DFT results

* ScLa2Zn3 (P4/mmm): LDA computed band-gap energy 0.00 eV
* Tl2GeClBr3 (Immm): HSE06 computed band-gap energy 1.73 eV
* Zn2PdTa3 (P4/mmm): HSE06 computed band-gap energy 0.00 eV
* BeMg3Te4 (P-43m): HSE06 computed band-gap energy 3.26 eV
* Au2NiIr2 (R-3m), on the lattice of Ir2Cu2Ni: r2SCAN+rVV10 computed band-gap energy 0.00 eV
* Ni3Ca2As (R-3m): r2SCAN computed band-gap energy 0.00 eV
* NaZnSH (R-3m): optB88-vdW computed band-gap energy 2.68 eV
* strontium orthostannate (Pbam): PBEsol+D3 computed band-gap energy 2.36 eV; vs expt.: Sr2SnO4 (Cmce): optical gap 4.6 eV (roughly, at an unstated temperature, by optical absorption)
* KNa2POS3 (Cm), at 1.5 GPa: PBEsol (remark: doubtful: it relaxed to a cell whose proportions differ from the given one's by over 8%) computed band-gap energy 2.68 eV
* TiTaNbRh (F-43m): HSEsol computed band-gap energy 0.00 eV
* BiPbO2F (P21/m), -0.75% uniaxial strain along [001]: r2SCAN computed band-gap energy 2.66 eV
* SnHgCu2Se2Te2 (Fmm2), -1% uniaxial strain along [010]: r2SCAN computed band-gap energy 0.00 eV